* wurtzite CdSe in P63mc, -0.75% uniaxial strain along [11-20]: MACE-MPA-0 (machine-learned potential) V/N 30.2 Å³/atom [experimental value: unstrained CdSe (P63mc): volume = 28.05 Å³/atom (diffraction)]
* MoW₃ in No. 10: r2SCAN meta-GGA V/N 15.9 Å³/atom
* Ni2PdS4 in Cmmm: HSE06 hybrid DFT V/N 15.5 Å³/atom
* LaYRhGe in Amm2: MS-B86bl V/N 23.8 Å³/atom
* InAlO₃ in No. 160, -1.2% (112̄0) biaxial strain: r2SCAN meta-GGA V/N 10.8 Å³/atom
* iridium in No. 139: r2SCAN meta-GGA V/N 14.8 Å³/atom [experimental value: Ir (Fm-3m): volume = 14.15 Å³/atom (diffraction)]
* Hg5S2Se3 in R3m: r2SCAN+SOC V/N 27.8 Å³/atom
* CdZnS₂ in No. 115, external pressure of 1 GPa: DFT (PBEsol) V/N 21.5 Å³/atom